{"formula": "PbZnTe2", "sg": "P3m1", "case": "atomically thin sheet, 2 layers thick", "xc": "rVV10", "theoretical smallest direct gap [eV]": 0.935}
{"formula": "YRhBi2 (100) surface", "sg": "P4/nmm", "case": "thickness t = 9.0 Å", "xc": "r2SCAN+SOC", "surface energy [J/m²]": 0.61}
{"formula": "Sb4AsTe7", "sg": "P-3m1", "case": "P substituting for As, 1 in 4", "xc": "LDA", "density of states within about 0.4 eV of the Fermi level [states/eV per atom]": 0.390}
{"formula": "Cd4STe3", "sg": "Pmm2", "case": "point defect Cl_{Te} (site 2 of 2), on 1 of 12 sublattice sites", "xc": "r2SCAN+rVV10", "substitution energy [eV]": 0.21}
{"formula": "Mg2PdAu8", "sg": "C2/m", "xc": "PBEsol", "density of states within about 0.4 eV of the Fermi level [states/eV per atom]": 0.280}
{"formula": "BaSrIn (110) surface", "sg": "F-43m", "case": "thickness t = 14.4 Å", "xc": "MACE-MPA-0 (machine-learned potential)", "surface energy [J/m²]": 0.31}
{"formula": "HfNbCN", "sg": "P3m1", "case": "Mo substituting for Hf (next to 6 N), 12.5% Mo", "xc": "r2SCAN+SOC", "density of states within about 0.4 eV of the Fermi level [states/eV per atom]": 0.329}
{"formula": "Y2Cu4AlGe3", "sg": "C222", "xc": "v2-sregTM", "density of states within about 0.4 eV of the Fermi level [states/eV per atom]": 0.317}
{"formula": "Ag2CO3", "sg": "P21/m", "case": "Ni substituting for Ag, 1 in 12", "measured": "Ag2CO3 (P21/m): optical gap = 2.36 eV (from a Tauc plot for an indirect gap, at an unstated temperature, by diffuse reflectance, on a powder)", "xc": "DD-RSH-CAM", "remark": "doubtful", "theoretical widest gap near the Fermi level [eV]": 1.606}
{"formula": "HfZr3S6 (010) surface", "sg": "C2/m", "case": "thickness t = 5.3 Å", "xc": "r2SCAN", "mean distance to the nearest neighbour [Å]": 2.527, "distance between the film's outermost nuclei [Å]": 3.695, "shortest distance between two atoms [Å]": 2.512}
{"formula": "Zr4CuAs", "sg": "P4/mcc", "case": "point defect Au_{Cu}, on 1 of 4 sublattice sites", "xc": "HISS", "density of states within about 0.4 eV of the Fermi level [states/eV per atom]": 0.638}
{"formula": "PdCu2In", "sg": "P4/mmm", "case": "point defect V_{Cu}[0], simulation box of 32 atoms", "xc": "TM", "density of states within about 0.4 eV of the Fermi level [states/eV per atom]": 0.361}
{"formula": "MnCu2Ga (110) surface", "sg": "Fm-3m", "case": "thickness t = 6.2 Å", "xc": "PBEsol+DMFT", "largest lasting moment of a d shell in the paramagnet [μB]": 3.720, "largest instantaneous moment of a d shell [μB]": 3.818}
{"formula": "Hf2Mn3Fe", "sg": "P63/mmc", "xc": "r2SCAN+rVV10", "formation energy [eV per atom]": -0.12}
{"formula": "α-CsReO4", "sg": "I41/amd", "case": "(001) surface, 14.7 Å film", "xc": "LDA", "electron affinity [eV]": 3.50}
{"formula": "Ge4SiC", "sg": "I-4m2", "case": "Sb substituting for Ge (next to 2 C and 2 Ge), 1 in 20", "xc": "HISS", "density of states within about 0.4 eV of the Fermi level [states/eV per atom]": 0.087}